| formula | space group | system | method | remark | result | experiment |
|---|---|---|---|---|---|---|
| Ba2 O5 V2 | P4/mmm, tetragonal | - | r2SCAN+U | has imaginary modes; without LO-TO splitting | highest zone-center phonon frequency 613 cm⁻¹ | - |
| Al1 O6 Pt1 Ta1 | P42nm, tetragonal | - | r2SCAN+SOC | - | undoped carriers of each sign (900 K) 2.7e+16 per cm³ | - |
| lithium indium tungstate | C2/c, monoclinic | - | DFT-r2SCAN | - | highest polar longitudinal frequency 930 cm-1 | - |
| Cu1 Ga1 S4 Zn2 | I-42m, tetragonal | - | DFT-r2SCAN | - | vibrational free energy (50 K) 40 meV/atom; vibrational free energy (100 K) 37 meV/atom; vibrational free energy (200 K) 21 meV/atom; vibrational free energy (298 K) -5 meV/atom; vibrational free energy (600 K) -125 meV/atom; vibrational free energy (1000 K) -342 meV/atom | - |
| Mn1 O6 Sr2 Ta1 | P21/c, monoclinic | at 600 kelvin | r2SCAN+U | - | median free path (heat carriers) 4.6 nm; median speed (heat carriers) 2.7 km/s; median lifetime (heat carriers) 1.7 ps | - |
| gamma-yttrium disilicate | - | at 300 kelvin | DFT-r2SCAN | - | lattice thermal conductivity 5.8 W/(m K); isotopically pure lattice thermal conductivity 5.8 W/(m K); lattice thermal conductivity in 100 nm grains 4.0 W/(m K); lattice thermal diffusivity 2.6 mm²/s; isochoric heat capacity 2.20 MJ/(m³ K); heat capacity weighted anharmonic linewidth percent of frequency 1.8 | Y2Si2O7 (C2/m): thermal conductivity = 6.5 W/(m K) (polycrystal, 295 K, TDTR on single grains) |
| x-Ca2SiO4 | P21/c | - | DFT-r2SCAN | - | electronic permittivity 2.77; ionic permittivity 6.02; refractive index 1.66; birefringence 0.014; reflectance below the gap 0.062; electronic polarisability 8.80 Å³ per formula unit | Ca2SiO4 (larnite): refractive index = 1.715 (at 589 nm, single tabulated value); Ca2SiO4 (β, P21/c): size of the birefringence = 0.016 |
| C16H10CdN6S2 | P-1, triclinic | - | r2SCAN+rVV10 | - | highest phonon frequency 3207 cm-1; highest longitudinal phonon frequency at gamma 3207 cm-1; mean phonon frequency 996 cm-1; Debye temperature of the mean phonon frequency 1910 K; widest phonon gap 991 cm-1; zero point energy 185.2 meV/atom | - |